{"compound": "Tl₃MoF₆", "space_group": "R-3", "method": "r²SCAN+U", "remark": "the magnetic order is undecided", "maximum magnetic moment on an individual atom [μB]": 1.76, "Js [T]": 0.18, "FM stabilisation energy against the most favourable competing order [meV per magnetic atom]": 0.0}
{"compound": "Si₁₁As₄", "space_group": "C2/m", "method": "r2SCAN", "average volume per atom [Å3/atom]": 22}
{"compound": "MoTc", "space_group": "P-3m1", "system": "(10-11) surface", "method": "r²SCAN+rVV10", "surface energy γ [J/m2]": 3.3}
{"compound": "ordered Hf₀.₅Ti₀.₅O₂", "space_group": "P2₁/c", "method": "r2SCAN", "average volume per atom [Å3/atom]": 11}
{"compound": "ordered WSe₀.₅S₁.₅", "space_group": "P-6m2", "method": "r²SCAN+D4", "bulk modulus B [GPa]": 53}
{"compound": "Ni₂AlSi₃", "space_group": "I-42d", "method": "r2SCAN", "phonon-limited resistivity at 300 K along the most conductive direction (r2SCAN, with any spin-orbit correction) [uOhm cm]": 5.46}
{"compound": "BeGa₂O₄", "space_group": "Pnma", "method": "r2SCAN", "E_form [eV atom⁻¹]": -2.3}
{"compound": "Al₄SiCN₄", "space_group": "Cmc2₁", "method": "HSE06", "E_form [eV atom⁻¹]": -1.2}
{"compound": "selenium monosulfide", "space_group": "P3₁21", "method": "r2SCAN", "bulk modulus B [GPa]": 12}
{"compound": "CaThV₂O₈", "space_group": "C2/c", "method": "r²SCAN+U", "average volume per atom [Å3/atom]": 14}
{"compound": "K₂Hg₂CdS₄", "space_group": "Pbcn", "system": "(100) slab", "method": "r²SCAN+rVV10", "surface energy γ [J/m2]": 0.4}
{"compound": "Ba₂Sr₃P₃H", "space_group": "Cm", "method": "r²SCAN+rVV10", "average volume per atom [Å3/atom]": 29}
{"compound": "YScTe₂Se₂", "space_group": "P2₁/c", "system": "temperature: 600, bands: hse06, carriers: electrons, doping: 19", "method": "AMSET without the carriers' screening of phonons (r²SCAN's bands fitted to HSE06's, with spin-orbit coupling)", "thermoelectric power from AMSET for 10¹⁹ electrons/cm³ at 600 K [μV/K]": -432}
{"compound": "shandite-type Pd₃Pb₂S₂", "method": "r²SCAN, for the best-conducting or the mean polarisation", "remark": "above a zero of ε1 at 0.33 eV that is too damped to count", "lowest plasmon energy ħω_p (highest-conductivity or averaged polarization) [eV]": 14.49}
{"compound": "4H-metallic silver", "space_group": "P6₃/mmc", "method": "r2SCAN", "average volume per atom [Å3/atom]": 17, "measured": "volume 18.04 Å³/atom (diffraction)"}
{"compound": "CoNi₃Be₄", "space_group": "Im-3m", "method": "r2SCAN", "r2SCAN resistivity of a square wire of width 8 nm at 300 K [uOhm cm]": 28.1}
{"compound": "YNbN2", "space_group": "P63/mmc", "system": "temperature: 300", "method": "r2SCAN", "remark": "without scattering by electrons", "LTC in the direction of easiest heat flow at 300 K from the phonon Boltzmann equation at the r2SCAN level [W m⁻¹ K⁻¹]": 92.68, "r2SCAN-BTE orientationally averaged lattice thermal conductivity at 300 K in the isotopically pure limit [W m⁻¹ K⁻¹]": 80.87, "lattice thermal conductivity along the a axis at 300 K from the Boltzmann transport equation with r2SCAN [W m⁻¹ K⁻¹]": 92.68, "b-axis κl at T = 300 K obtained by solving the BTE with the r²SCAN functional [W m⁻¹ K⁻¹]": 92.68, "c-axis phonon thermal conductivity κph at T = 300 K (Boltzmann transport equation, r²SCAN meta-GGA) [W m⁻¹ K⁻¹]": 57.17}
{"compound": "Ba₂PI", "space_group": "R3m", "method": "r²SCAN+rVV10", "average volume per atom [Å3/atom]": 40}
{"compound": "AgScSe2", "space_group": "P-3m1", "system": "(10-11) surface", "method": "r2SCAN", "surface energy γ [J/m2]": 0.4}
{"compound": "In₆WO₁₂", "space_group": "R-3", "method": "r2SCAN", "LTC in the direction of easiest heat flow at 300 K from the phonon Boltzmann equation at the r2SCAN level [W m⁻¹ K⁻¹]": 4.06}
{"compound": "Y3C12Sb2", "space_group": "P-3m1", "method": "rev-vdW-DF2", "calculated energy band gap [eV]": 0.0}
{"compound": "Pb₂DyTaO₆", "space_group": "P2₁/c", "method": "r2SCAN", "remark": "4f levels left out", "calculated energy band gap [eV]": 3.3}
{"compound": "SrPt₄As₆", "space_group": "R-3", "system": "temperature: 300", "method": "derived from AMSET without the carriers' screening of phonons (r²SCAN's bands fitted to HSE06's, with spin-orbit coupling), and from the phonons' Boltzmann equation (r²SCAN)", "figure of merit zT at 600 K and optimal electron doping, with κl scaled from its 300 K value": 0.56}
{"compound": "Zn2SnSiAs4", "space_group": "I-4", "method": "strained cells' levels (r²SCAN, without spin-orbit coupling)", "deformation potential constant E1 for electrons [eV]": 7.4}
{"compound": "LiBe₁₁NbO₁₃", "space_group": "P3m1", "method": "r2SCAN", "bulk modulus B [GPa]": 210}
{"compound": "ThHf3Zr4O16", "space_group": "I-4m2", "method": "HSE06", "E_form [eV atom⁻¹]": -3.6}
{"compound": "Sc₂₅Pt₄Au₂₁Sn₂₁Sb₄", "space_group": "R3m", "method": "Slack's formula on r²SCAN+rVV10's elastic constants", "κL (Slack, 300 K) [W m⁻¹ K⁻¹]": 1.6}
{"compound": "La₃Ni₂S₇", "space_group": "I4/mmm", "method": "r2SCAN", "average volume per atom [Å3/atom]": 20}
{"compound": "HfNb2Te9", "space_group": "P21/m", "method": "vdW-DF-cx", "calculated energy band gap [eV]": 0.0}
{"compound": "arsenious sulfide", "space_group": "R3c", "system": "temperature: 600, bands: hse06, doping: 21", "method": "Boltzmann transport at a constant relaxation time (r²SCAN's bands fitted to HSE06's, with spin-orbit coupling)", "S (n-type, 10²¹ cm⁻³, 600 K, constant τ) [μV/K]": -164, "m*_cond (n-type, n = 10²¹ cm⁻³, T = 600 K) [m₀]": 1.32, "electron complexity factor at 600 K and n = 10²¹ cm⁻³": 4.3, "maximum n-type power factor at 600 K (τ = 10 fs) [μW/(cm K²)]": 57.3, "doping-optimised n-type power factor along the most favourable axis at 600 K for a 10 fs scattering time [μW/(cm K²)]": 57.4, "best-to-worst-axis S²σ ratio at 600 K, at the electron concentration that maximises the best-axis S²σ": 1.0}
{"compound": "pyrochlore Lu2Ti2O7", "space_group": "Fd-3m", "method": "r2SCAN", "magnetic moment per atom [Bohr magnetons per atom]": 0.0}
{"compound": "Sr₂NiZn₂As₃", "space_group": "P6₃/mmc", "method": "r²SCAN with spin-orbit coupling in second variation", "magnetic anisotropy energy density K calculated with the r²SCAN functional [MJ/m³]": 0.14, "magnetocrystalline anisotropy energy per magnetic atom (r2SCAN) [meV]": 0.159, "orbital magnetic moment of the most magnetic atom (r2SCAN) [μB]": 0.037}